Computed values

Within SCAN+rVV10, orthorhombic CdB2O4 in No. 66 is found to have an energy of formation of -2.2 eV per atom.
tetragonal barium ruthenium arsenide (BaRuAs) in No. 129 ((001) in-plane biaxial strain of +2%, no out-of-plane cell relaxation) was studied in SCAN, where its density of states within about 0.2 eV of the Fermi level equals 0.593 states/eV per atom.
Within SCAN+rVV10, tetragonal manganese aluminum silicide (Mn4Al3Si) in No. 123 ((001) biaxial strain, ε = +1.5%) is found to have a net moment of 1.1 μB per atom.
In the lab, unstrained HfO2 (monoclinic, P21/c) shows a smallest direct gap of 5.61 eV (powder, 300 K, diffuse reflectance). Within HISS, tetragonal HfO2 ((100) in-plane biaxial strain of +2.4%, no out-of-plane cell relaxation) is found to have a computed smallest direct gap of 7.165 eV, an energy relative to the unstrained cell of 16.32 meV/atom and a mean in-plane stress, positive in tension of 9.213 GPa.
Measurements on PtS2 (P-3m1) find a highest zone-centre phonon of 343 cm⁻¹ (film, Raman). Within rVV10, 1T-PtS2 ((10-10) biaxial strain, ε = -1.5%) (remark: without LO-TO splitting) is found to have a top optical phonon of 323 cm⁻¹.
orthorhombic LaYPt2 intermetallic in No. 38 was studied in BEEF-vdW, where its energy of formation equals -1.2 eV per atom.
Measurements on Al2MgO4 (Fd-3m) find a formation enthalpy of -2299.1 kJ/mol (298.15 K, oxide melt solution calorimetry). normal spinel Al2MgO4 was studied in HSE (remark: doubtful: it includes the strain energy of another functional's geometry), where its energy of formation equals -3.1 eV per atom.
LiSrIrH6 in F-43m was studied in AM05+SOC, where its computed smallest direct gap equals 3.075 eV.